Calculated properties

1. Mg2Cd2Zn2Te5S (C2): r2SCAN+D4 calculated bandgap energy 1.6 eV
2. Ga2AlP2Sb (I-4m2, No. 119): hybrid DFT (HSE06) calculated bandgap energy 1.3 eV
3. NaInTe2 (I4/mcm): AK13 calculated bandgap energy 1.3 eV
4. MgCd3S2Te2 (Cm, No. 8): hybrid DFT (HSE06) calculated bandgap energy 1.7 eV
5. Ni3SeO5 (R3, No. 146): hybrid DFT (HSE06) (remark: doubtful: the run may have ended in a false, metastable or unconverged electronic or spin state) calculated bandgap energy 0.3 eV
6. La2CaSnO6 (lanthanum calcium tin oxide) (R-3, No. 148), on the lattice of La2PbSnO6: HSEsol calculated bandgap energy 4.9 eV
7. tetragonal scheelite BiVO4: DD-r2SCANH calculated bandgap energy 3.7 eV
8. MgBe2N2 (magnesium beryllium nitride) (P-3m1, No. 164): vdW-DF2 calculated bandgap energy 4.5 eV
9. Ba2CuNiO4 (barium copper nickel oxide) (C2/m, No. 12), -2% biaxial strain in the (001) plane: hybrid DFT (HSE06) calculated bandgap energy 2.9 eV
10. MgOsO4 (Pnc2): hybrid DFT (HSE06) (remark: doubtful) calculated bandgap energy 0.8 eV
11. InS (indium sulfide) (Pnnm, No. 58), +1.6% biaxial strain in the (001) plane, other dimensions held: hybrid DFT (HSE06) (remark: doubtful: the result may owe much to the strain of another method's geometry) calculated bandgap energy 2.2 eV; vs experiment: unstrained InS (orthorhombic, Pnnm): band gap = 1.9 eV
12. Ba2MgCdZn2Se6 (C2/m, No. 12), +0.8% biaxial strain in the (010) plane: hybrid DFT (HSE06) calculated bandgap energy 2.8 eV
13. delafossite CuGaO2 (R-3m, No. 166): r2SCAN-L calculated bandgap energy 1.1 eV; vs experiment: band gap = 2.55 eV (powder, optical absorption)
14. AgTaO3 (silver tantalum oxide) (R-3c, No. 167): TASK calculated bandgap energy 2.7 eV
15. delta-YH2 (Fm-3m, No. 225): r2SCAN+SOC calculated bandgap energy 0.0 eV
16. ZrTiMo2Si2 (zirconium titanium molybdenum silicide) (P4mm, No. 99): DFT (PBEsol) calculated bandgap energy 0.0 eV